{"formula": "Fe3Ni2", "case": "(110) film, about 8 Å thick ({321} on the underlying cubic axes)", "xc": "PBE", "calculated band gap [eV]": 0.00}
{"formula": "W2MoS4Se2", "sg": "Cm", "case": "sheet, 1 layer", "xc": "PBE+D3(BJ)", "cleavage energy [J/m²]": 0.56}
{"formula": "SnGe7", "sg": "P3m1", "case": "Al substituting for Sn, 1 in 4", "xc": "PBEsol", "lattice constant a [Å]": 4.061, "lattice constant c [Å]": 13.43, "mean distance from the doped site to its 4 nearest neighbours [Å]": 2.460, "change in volume per atom [%]": -1.575}
{"formula": "TaMnGe4", "sg": "C2/m", "case": "(100) surface, 12.2 Å film", "xc": "PBEsol", "magnetic moment [μB per atom]": 0.25}
{"formula": "C54 TiGe2", "sg": "Fddd", "case": "(010) surface, 6.5 Å film", "xc": "PBE", "surface energy [J/m²]": 1.21}
{"formula": "Si3CGe2(11-20)", "sg": "P3m1", "case": "7.3 Å film", "xc": "PBEsol", "surface energy [J/m²]": 0.71}
{"formula": "6H-cadmium iodide", "sg": "P3m1", "xc": "HSE06", "calculated smallest direct gap [eV]": 3.420, "measured": "CdI2 (P63mc): smallest direct gap 3.8 eV (at an unstated temperature, by optical reflectivity, on a single crystal)"}
{"formula": "aluminum arsenide", "case": "Al_As[0], 54-atom cell", "xc": "PBEsol", "remark": "doubtful", "net spin moment of the cell [μB]": 2}
{"formula": "Li2Ga", "sg": "Cmcm", "xc": "PBEsol+D3(BJ)", "volume [Å³ per atom]": 14.2, "measured": "volume 15.83 Å³/atom (diffraction)"}
{"formula": "Ni3Ga2Sb2", "sg": "C2/m", "xc": "PBE", "lattice constant a [Å]": 12.28, "lattice constant b [Å]": 3.826, "lattice constant c [Å]": 5.698, "density [g/cm³]": 7.676, "mean distance to the nearest neighbour [Å]": 2.442, "β of the conventional cell [°]": 115.3}
{"formula": "Ge2N2O(010)", "sg": "Cmc2_1", "case": "8.8 Å film", "xc": "HSE06@PBE", "calculated band gap [eV]": 2.79}
{"formula": "ordered Sn0.25Si0.75", "sg": "I-42d", "xc": "PBEsol", "density of states within about 0.4 eV of the Fermi level [states/eV per atom]": 0.385}